Computed values

formula  space group  system  method  remark  result  experiment
Al$_{4}$P$_{3}$As  R3m  +0.5% [11$\bar{2}$0] uniaxial strain  GGA-PBEsol  -  c lattice constant 76.45 Å; density 2.712 g/cm³; average nearest-neighbour interatomic distance 2.378 Å; d$_{min}$(Al–first shell) 2.369 Å; first-shell Al bond distance (max.) 2.454 Å; mean transverse normal strain -0.132 %  -
rhodochrosite (MnCO3)  R-3c  -0.5% biaxial strain in the (10-10) plane  r²SCAN  -  c lattice constant 15.44 Å; density 3.760 g/cm³; average nearest-neighbour interatomic distance 1.468 Å; d$_{min}$(C–first shell) 1.291 Å; first-shell C bond distance (max.) 1.291 Å; strain perpendicular to the (10$\bar{1}$0) plane 0.427 %  unstrained MnCO3 (rhodochrosite, R-3c): a = 4.768, c = 15.635 Å (single crystal, X-ray diffraction); unstrained MnCO3 (rhombohedral, R-3c): density 3.7 g/cm³ (single crystal)
beta-tridymite SiO2  P63/mmc  -0.8% biaxial strain in the (10-10) plane  r²SCAN  -  c lattice constant 8.473 Å; density 1.984 g/cm³; average nearest-neighbour interatomic distance 1.597 Å; d$_{min}$(O–first shell) 1.595 Å; first-shell O bond distance (max.) 1.602 Å; strain perpendicular to the (10$\bar{1}$0) plane 0.770 %  unstrained SiO2 (high tridymite, P63/mmc): density 2.2 g/cm³ (given as specific gravity); unstrained SiO2 (high-tridymite, P63/mmc): a = 5.04, c = 8.24 Å
Cd2Zn3O5  R3m  +1.5% biaxial strain in the (10-10) plane  GGA-PBE  -  c lattice constant 43.22 Å; density 5.818 g/cm³; average nearest-neighbour interatomic distance 2.041 Å; d$_{min}$(O–first shell) 1.978 Å; first-shell O bond distance (max.) 2.244 Å; strain perpendicular to the (10$\bar{1}$0) plane -1.778 %  -
HfZr2TiS8  Amm2  -  GGA-PBE  doubtful  c lattice constant 17.69 Å  -
Ag$_{4}$BeO$_{6}$  R$\bar{3}$m  -  GGA-PBE  doubtful  c lattice constant 12.38 Å  -
MnBaSb$_{2}$  I4/mmm  (001)-plane biaxial strain: +1.2%  GGA-PBE  not the ground state; doubtful  c lattice constant 24.23 Å; d$_{min}$(Mn–first shell) 2.751 Å; first-shell Mn bond distance (max.) 2.751 Å; strain perpendicular to the (001) plane -1.562 %  unstrained MnBaSb2 (D023, I4/mmm): a = 4.53, c = 24.34 Å
Al$_{2}$Ta$_{3}$C$_{3}$Si$_{2}$  R3m  (10$\bar{1}$0)-plane biaxial strain: -0.75%  GGA-PBEsol  -  c lattice constant 46.28 Å; density 9.091 g/cm³; average nearest-neighbour interatomic distance 2.223 Å; d$_{min}$(C–first shell) 2.040 Å; first-shell C bond distance (max.) 2.252 Å; strain perpendicular to the (10$\bar{1}$0) plane 0.388 %  -
MnFe2Al  I4/mmm  -0.75% biaxial strain in the (100) plane  GGA-PBEsol  -  c lattice constant 5.545 Å; density 7.423 g/cm³; average nearest-neighbour interatomic distance 2.404 Å; d$_{min}$(Al–first shell) 2.406 Å; first-shell Al bond distance (max.) 2.422 Å; strain perpendicular to the (100) plane 0.382 %  -
TaTe$_{2}$  R$\bar{3}$m  +1.5% [11$\bar{2}$0] uniaxial strain  PBE+D3(BJ)  -  c lattice constant 20.50 Å; density 9.245 g/cm³; average nearest-neighbour interatomic distance 2.788 Å; d$_{min}$(Te–first shell) 2.788 Å; first-shell Te bond distance (max.) 2.794 Å; mean transverse normal strain -0.257 %  unstrained TaTe2 (rhombohedral, R-3m): density 9.4 g/cm³
MoW$_{3}$O$_{12}$  P4  (001)-plane biaxial strain: +0.75%  GGA-PBE  doubtful  c lattice constant 8.101 Å  -
FeNi  R$\bar{3}$m  +2% [11$\bar{2}$0] uniaxial strain  GGA-PBEsol  -  c lattice constant 12.18 Å; density 8.795 g/cm³; average nearest-neighbour interatomic distance 2.462 Å; d$_{min}$(Fe–first shell) 2.462 Å; first-shell Fe bond distance (max.) 2.518 Å; mean transverse normal strain -0.645 %  unstrained FeNi (tetrataenite, P4/mmm): density 8.275 g/cm³ (calculated from cell)
TiHfO$_{4}$  P$\bar{4}$2$_{1}$m  +1% [100] uniaxial strain  GGA-PBE  -  c lattice constant 6.193 Å; density 6.858 g/cm³; average nearest-neighbour interatomic distance 1.986 Å; d$_{min}$(O–first shell) 1.948 Å; first-shell O bond distance (max.) 2.093 Å; mean transverse normal strain -0.357 %  unstrained TiHfO4 (Pbcn): density 7.21 g/cm³
SnBaO$_{2}$  P4mm  (001)-plane biaxial strain: -2.25%  GGA-PBE  doubtful  c lattice constant 4.514 Å  -
HfTiVN3  P3m1  -1.6% biaxial strain in the (10-10) plane  r²SCAN  -  c lattice constant 7.218 Å; density 9.056 g/cm³; average nearest-neighbour interatomic distance 2.112 Å; d$_{min}$(V–first shell) 2.080 Å; first-shell V bond distance (max.) 2.146 Å; strain perpendicular to the (10$\bar{1}$0) plane 1.237 %  -
SnSi$_{4}$C$_{5}$  I$\bar{4}$m2  (100)-plane biaxial strain: -1.5%  GGA-PBE  -  c lattice constant 22.35 Å; density 4.297 g/cm³; average nearest-neighbour interatomic distance 1.914 Å; d$_{min}$(Sn–first shell) 2.115 Å; first-shell Sn bond distance (max.) 2.120 Å; strain perpendicular to the (100) plane 0.549 %  -
Zn$_{2}$MgO$_{3}$  I$\bar{4}$m2  (100)-plane biaxial strain: -0.5%  GGA-PBEsol  -  c lattice constant 13.46 Å; density 4.769 g/cm³; average nearest-neighbour interatomic distance 1.968 Å; d$_{min}$(Zn–first shell) 1.973 Å; first-shell Zn bond distance (max.) 1.977 Å; strain perpendicular to the (100) plane 0.472 %  -
YbC$_{6}$  P6$_{3}$/mmc  (0001)-plane biaxial strain: -2.25%  GGA-PBEsol  doubtful  c lattice constant 8.901 Å; density 5.912 g/cm³; d$_{min}$(Yb–first shell) 2.634 Å; first-shell Yb bond distance (max.) 2.634 Å; strain perpendicular to the (0001) plane 2.055 %  unstrained YbC6 (stage-1 graphite intercalation compound, A-alpha-A-beta stacking, P63/mmc): a = 4.32, c = 9.14 Å
VAuO$_{2}$  R$\bar{3}$m  -  PBE+D3(BJ)  doubtful  c lattice constant 23.32 Å  -
2H-SiC  P6$_{3}$mc  (10$\bar{1}$0)-plane biaxial strain: +0.8%  GGA-PBEsol  -  c lattice constant 5.098 Å; density 3.160 g/cm³; average nearest-neighbour interatomic distance 1.890 Å; d$_{min}$(Si–first shell) 1.890 Å; first-shell Si bond distance (max.) 1.913 Å; strain perpendicular to the (10$\bar{1}$0) plane -0.267 %  unstrained SiC (2H, P63mc): a = 3.076, c = 5.058 Å; unstrained SiC (α (2H), P63mc): density 3.18 g/cm³ (single crystal, whiskers)
γ-CuTi-type AgTi  -  +1.5% [100] uniaxial strain  GGA-PBEsol  -  c lattice constant 7.955 Å; density 7.753 g/cm³; average nearest-neighbour interatomic distance 2.822 Å; d$_{min}$(Ti–first shell) 2.768 Å; first-shell Ti bond distance (max.) 2.916 Å; mean transverse normal strain -0.433 %  unstrained AgTi (γCuTi type (B11), P4/nmm): a = 2.9, c = 8.15 Å (converted to the accepted unit cell)
LiOH  P4/nmm  -  PBE+D3(BJ)  doubtful  c lattice constant 4.094 Å  a = 3.553, c = 4.348 Å
FeSb  P63/mmc  spins alternating (0001) planes  GGA-PBEsol  doubtful  c lattice constant 4.929 Å  FeSb (NiAs type, P63/mmc): a = 4.06, c = 5.13 Å (composition may deviate from nominal)
Cu$_{3}$InO$_{2}$  R$\bar{3}$m  -  GGA-PBEsol  doubtful  c lattice constant 9.813 Å  -
Sn$_{2}$Ni$_{9}$Sb  I4/mmm  -3% [100] uniaxial strain  GGA-PBE  -  c lattice constant 22.06 Å; density 9.493 g/cm³; average nearest-neighbour interatomic distance 2.593 Å; d$_{min}$(Sn–first shell) 2.608 Å; first-shell Sn bond distance (max.) 2.654 Å; mean transverse normal strain 1.210 %  -
RuTa  P4/mmm  +1.2% [100] uniaxial strain  GGA-PBE  -  c lattice constant 3.404 Å; density 14.59 g/cm³; average nearest-neighbour interatomic distance 2.759 Å; d$_{min}$(Ru–first shell) 2.759 Å; first-shell Ru bond distance (max.) 3.404 Å; mean transverse normal strain -0.425 %  unstrained RuTa (L1_0, P4/mmm): density 14.83 g/cm³; unstrained RuTa (P4/mmm): a = 3.053, c = 3.389 Å (diffraction)
NbTaCN  R3m  (10$\bar{1}$0)-plane biaxial strain: +1%  GGA-PBEsol  -  c lattice constant 15.53 Å; density 11.34 g/cm³; average nearest-neighbour interatomic distance 2.179 Å; d$_{min}$(Nb–first shell) 2.166 Å; first-shell Nb bond distance (max.) 2.315 Å; strain perpendicular to the (10$\bar{1}$0) plane -0.666 %  -
GaIn$_{3}$O$_{6}$  R3  (10$\bar{1}$0)-plane biaxial strain: +1.6%  GGA-PBEsol  -  c lattice constant 14.46 Å; density 6.968 g/cm³; average nearest-neighbour interatomic distance 2.058 Å; d$_{min}$(In–first shell) 2.116 Å; first-shell In bond distance (max.) 2.318 Å; strain perpendicular to the (10$\bar{1}$0) plane -1.393 %  -
beta1-ZnNi  P4/mmm  +3% [100] uniaxial strain  GGA-PBEsol  -  c lattice constant 3.136 Å; density 8.907 g/cm³; average nearest-neighbour interatomic distance 2.479 Å; d$_{min}$(Ni–first shell) 2.479 Å; first-shell Ni bond distance (max.) 2.749 Å; mean transverse normal strain -1.158 %  unstrained ZnNi (tetragonal, P4/mmm): a = 2.751, c = 3.211 Å
AuI  Cmcm  -  r²SCAN  doubtful  c lattice constant 3.968 Å  -
Hf$_{3}$SnO$_{8}$  P3m1  (10$\bar{1}$0)-plane biaxial strain: -3%  GGA-PBEsol  -  c lattice constant 9.982 Å; density 3.735 g/cm³; average nearest-neighbour interatomic distance 1.917 Å; d$_{min}$(Hf–first shell) 1.903 Å; first-shell Hf bond distance (max.) 1.939 Å; strain perpendicular to the (10$\bar{1}$0) plane 4.270 %  -
hexagonal WO$_{3}$  P6/mmm  +0.5% [11$\bar{2}$0] uniaxial strain  GGA-PBE  -  c lattice constant 3.833 Å; density 6.229 g/cm³; average nearest-neighbour interatomic distance 1.920 Å; d$_{min}$(W–first shell) 1.917 Å; first-shell W bond distance (max.) 1.928 Å; mean transverse normal strain -0.068 %  unstrained WO3 (P6/mmm): a = 7.298, c = 3.899 Å (diffraction); unstrained WO3 (γ, monoclinic, distorted ReO3 type, P21/c): density 7.21 g/cm³ (295 K)